First-principles data

Task: estimate the PBE+D3 result for the (112̄0) face of InAlN₂ [P3m1] (thickness t = 9.9 Å).
Answer: valence band maximum below the vacuum level 5.15 eV

Task: estimate the DFT (PBEsol) result for a two-dimensional structure of GeTiO₃.
Answer: length of lattice vector a 4.988 Å and thickness between the outermost atoms 4.065 Å

Measurements on Mn0.25TaS2 (alloy) find an ordered moment of 4.2 μB (for Mn, 4.2 K).
Q: What does DFT (PBE) give for Ta4MnS8 [P63/mmc]?
A: The largest atomic spin magnetic moment is 3.768 μ_B.

Task: estimate the DFT-LDA result for the (11-20) surface of InAlS3 [R3c] (12.7 Å film) (remark: doubtful: it includes the strain energy of another functional's geometry).
Answer: surface energy σ 0.75 J/m^2

Q: What does CHGNet 0.3.0 (machine-learned potential) give for HfSnO₄ [Cmmm]?
A: The cell volume per atom is 12.7 Å³/atom.

Task: estimate the DFT (r2SCAN) result for MgPbSSe [Cm].
Answer: computed Eg 1.15 eV

Q: What does DFT-LDA give for the (112̄0) face of Cd₅STe₄ [R3m] (thickness t = 6.7 Å)?
A: The surface energy σ is 0.36 J/m^2.

Task: estimate the DFT (r2SCAN) result for a two-dimensional structure of CdI2-type PtSe₂ (number of layers: 1).
Answer: valence band maximum below the vacuum level 5.95 eV

Q: What does PET-OMAD-S (machine-learned potential) give for SrCa [Pm3̄m]?
A: The bulk modulus B is 14 GPa.

Q: What does PET-OMat-S (machine-learned potential) give for CoNiB [Ima2]?
A: The bulk modulus B is 257 GPa.

Task: estimate the r2SCAN+rVV10 result for Cd_Na (4-fold site) in Na₂CrO₄ [Cmcm] (sublattice concentration 1/12).
Answer: total magnetic moment per cell 1 μ_B and largest atomic spin magnetic moment 0.548 μ_B

Task: estimate the DFT (PBEsol) result for the (112̄0) face of CdHgZnSe₃ [P3m1] (thickness t = 4.2 Å).
Answer: CBM depth below vacuum 3.94 eV

Q: What does MACE-MPA-0 (machine-learned potential) give for TaNb3O10 [Pm]?
A: The Voigt–Reuss–Hill shear modulus is 20.41 GPa, the Young's modulus (Voigt–Reuss–Hill average) is 51.67 GPa and the mixing energy relative to Ta₂O₅ and Nb₂O₅ in the Pbam structure is 0.290 meV per atom.

Q: What does r2SCAN+rVV10 give for GeSb2Te4 [R3m]?
A: The computed Eg is 0.27 eV.

Q: What does DFT (PBEsol) give for N_C in BeSiCO [Pmm2] (sublattice concentration 1/8)?
A: The computed max. energy gap near EF is 0.721 eV and the computed HOMO-LUMO gap is 0.000 eV.

Q: What does DFT (PBEsol) give for Ti₃Zr₂N₅ [C2/m]?
A: The cell volume per atom is 10.4 Å³/atom.

Task: estimate the DFT (PBEsol) result for the (010) face of TiTaSi₄ [Amm2] (thickness t = 3.5 Å).
Answer: DOS near EF (about ±0.2 eV) 0.988 states/eV per atom

Task: estimate the DFT (PBE) result for the (100) surface of Sr4Bi2O [I4/mmm] (5.1 Å film).
Answer: valence band maximum below the vacuum level 3.02 eV

Q: What does optB88-vdW give for ZrAsBr [P3m1]?
A: The formation energy per atom is -1.11 eV per atom.

Q: What does DFT (PBEsol) give for a (112̄0) slab of TaC (roughly 8 Å in thickness, outermost Ta sites occupied by V) (remark: doubtful)?
A: The DOS near EF (about ±0.2 eV) is 0.403 states/eV per atom.

Task: estimate the DFT-LDA result for Te_Se (site 5 of 5) in Cd₄Hg₂SSe₅ [P3m1] (sublattice concentration 1/15).
Answer: energy of substitution 0.38 eV

Task: estimate the DFT (PBEsol) result for the (0001) face of beta-Ge₃N₄ [P6₃/m] (thickness t = 7.8 Å).
Answer: valence band maximum below the vacuum level 5.99 eV

Measurements on Ge (Fd-3m) find a volume of 22.64 Å³/atom (298 K, diffraction).
Q: What does DFT-LDA give for diamond-cubic Ge [Fd-3m]?
A: The cell volume per atom is 22.3 Å³/atom.

Q: What does BLYP+D3 give for Si_Sb in a sheet of BiSbSeTe₂ (sublattice concentration 1/4) (remark: doubtful: the moment doesn't fit the electron count, so bands are partly filled on this k-mesh)?
A: The total magnetic moment per cell is 0.782 μ_B and the largest atomic spin magnetic moment is 0.147 μ_B.

Task: estimate the DFT (PBE) result for the (110) face of face-centered cubic Ir (thickness t = 6.8 Å).
Answer: DOS near EF (about ±0.2 eV) 1.565 states/eV per atom

When Na2MnCl4 (Pbam) is measured, the volume is 22.66 Å³/atom (diffraction).
Task: estimate the MACE-MPA-0 (machine-learned potential) result for Na₂MnCl₄ [Pbam].
Answer: cell volume per atom 23.4 Å³/atom

Q: What does DFT (PBEsol) give for the (001) face of GeSb [Fm3̄m] (thickness t = 14.3 Å)?
A: The surface energy σ is 0.42 J/m^2.

Q: What does DFT (PBEsol) give for V_Pd (q = 0) in AuCu3-type LuPd₃ (32-atom host supercell)?
A: The average outward relaxation of the first-neighbor shell around the defect is -0.025 Å and the maximum change in position of a host atom is 0.063 Å.

In the lab, bulk GaP (zincblende, F-43m) shows a smallest direct gap of 2.78 eV (300 K).
Task: estimate the PBE+D3(BJ) result for the (110) face of cubic GaP (thickness t = 7.8 Å).
Answer: computed Eg^dir 1.858 eV

Q: What does DFT (PBEsol) give for ZrSnSe₄ [Imma]?
A: The DOS near EF (about ±0.4 eV) is 0.292 states/eV per atom.

In experiments on Ba2ZrTiO6 (alloy, Pm-3m), the band gap is 3.3 eV (diffuse reflectance).
Task: estimate the DFT (PBEsol) result for Ba₂ZrTiO₆ [Fm3̄m].
Answer: computed max. energy gap near EF 2.327 eV and computed HOMO-LUMO gap 2.327 eV

Q: What does DFT (r2SCAN) give for V_Nb (q = 0) (next to 2 Nb, 8 Si and 2 Ti) in Nb₃Ti₅Si₈ [Cmmm] (vs. pure elements, 32 atoms/cell)?
A: The E_f is 1.83 eV.